DFT-r2SCAN predicts that Sr5Co2Fe2O11 [I4/mmm] has a crystal density of 5.29 g/cm3 and an atomisation energy per atom of 5.26 eV atom⁻¹.

DFT-r2SCAN gives SrGeOS2 [P212121] a net spin moment of 0.00 Bohr magnetons per atom.

r²SCAN+rVV10 gives orthorhombic Pb2OF2 [Pnma, No. 62] a ΔHf of -2.05 eV atom⁻¹.

r²SCAN+rVV10 predicts that tetragonal Cs2AgAuCl6 [I4/mcm, No. 140] has a mean atomic volume of 29.6 A^3/atom. Experiment gives Cs2AgAuCl6 (Fm-3m) a volume of 28.53 Å³/atom (diffraction).